DFT results

Formula & Symmetry & System & Method & Remark & Result & observed \\
\hline
Y2Sc3N5 & C2/m & ε_[100] = +0.8%, uniaxial & PBEsol & - & calculated band gap 0.00 eV & - \\
hexagonal La2O3 & - & biaxially strained by +1.5% in the (10-10) plane & WC & - & directional harmonic mean hole mass ⟨1/m_h*⟩⁻¹ 1.466 m_e & - \\
Ni9Pt2Mn & P4/mmm & - & MACE-MPA-0 (machine-learned potential) & - & c44 123.4 GPa & - \\
rhombohedral LaGaO3 & R-3c & +1.5% biaxial strain parallel to (0001), zero out-of-plane strain & PET-OMAD-S (machine-learned potential) & without LO-TO splitting & maximum zone-center phonon frequency (no LO-TO splitting) 617 cm⁻¹ & - \\
SbGa5As6 & P31m & - & PET-MAD-S 1.6 (machine-learned potential) & - & enthalpy of formation -0.22 eV/atom & - \\
Al4P2BiSb & Pmm2 & - & PET-OMAD-S (machine-learned potential) & - & lowest Γ-point phonon frequency excluding acoustic modes (imaginary reported as negative) 50.81 cm⁻¹ & - \\
TiS2 & - & 2D sheet & r2SCAN & - & ionization potential (IP) 6.06 eV & - \\
Sn2TiS3Se3 & - & sheet & HSE06 & - & calculated band gap 0.78 eV & - \\
cubic diamond (C) & - & ε_[110] = -1%, uniaxial & r2SCAN+D3(BJ) & - & volume 5.6 Å^3/atom & unstrained C (Fd-3m): volume = 5.67 Å³/atom (323 K, diffraction) \\
Ba2TiPbO6 & Amm2 & biaxially strained by +3% in the (001) plane & PBE & - & total energy per atom referenced to zero strain 16.91 meV per atom; mean in-plane normal stress in the tension-positive convention 5.862 GPa & - \\
hexagonal CsCdBr3 & - & [11-20], [1-100] shear strain component = +5.4% & PBEsol & - & average nearest-neighbor distance 2.955 Å; shortest Br–X distance (X in the first shell) 2.754 Å; longest Br–X distance (X = first-shell neighbor) 2.784 Å & - \\
orthorhombic W2C & - & -2.4% biaxial strain parallel to (001), zero out-of-plane strain & rev-vdW-DF2 & - & DOS within ~0.4 eV of E_F 0.458 states/eV per atom & - \\
Cd3SeTe2 & P-3m1 & - & PBEsol & - & DOS within ~0.2 eV of E_F 0.339 states/eV per atom & - \\
InN & F-43m & -3% biaxial strain in the (001) plane, other dimensions held & PET-OMat-S (machine-learned potential) & - & total energy per atom referenced to zero strain 25.36 meV per atom; mean in-plane normal stress in the tension-positive convention -8.957 GPa & - \\
MoReS4 & - & 2D sheet, in-plane ε_xx = ε_yy = +1.5% & r2SCAN & - & DOS within ~0.2 eV of E_F 0.560 states/eV per atom & - \\
ScCu2GaO4 & P-3m1 & biaxially strained by -1.5% in the (0001) plane & PBE & - & volume 11.9 Å^3/atom & - \\
ilmenite-type NaNbO3 & R-3 & - & r2SCAN & - & ΔE (vs. Cmcm phase) -5.35 meV per atom & - \\
ordered Si0.5Ge0.25Sn0.25 & P3m1 & ε_[0001] = +1.5%, uniaxial & r2SCAN & - & DOS within ~0.2 eV of E_F 0.074 states/eV per atom; total energy per atom referenced to zero strain 2.513 meV per atom; stress along the uniaxial loading direction (positive for tension) 2.244 GPa & - \\
WMoS6 & P4/mmm & - & r2SCAN & doubtful: it includes the strain energy of another functional's geometry & enthalpy of formation -0.06 eV/atom & - \\
BiMn2ScO6 & R3 & - & CHGNet 0.3.0 (machine-learned potential) & without LO-TO splitting & maximum zone-center phonon frequency (no LO-TO splitting) 492 cm⁻¹ & - \\
EuCo2Al9 & P6/mmm & - & PBE+U & - & maximum local spin moment 6.740 Bohr magnetons & - \\
GeSi11 & C2 & [100], [010] shear strain component = +0.75% & PBEsol & doubtful & electron effective mass 0.26 m_e & - \\
ScGa2AlO6 & R3 & - & SevenNet-l3i5 (machine-learned potential) & - & polycrystalline shear modulus in the Voigt-Reuss-Hill approximation 84.77 GPa; VRH-averaged elastic modulus E 221.6 GPa; c11 341.6 GPa; c12 159.8 GPa; c13 109.8 GPa; c33 293.0 GPa & - \\
fresnoite-type Na2VP2O8 & - & - & PBE+U & - & maximum local spin moment 1.060 Bohr magnetons & - \\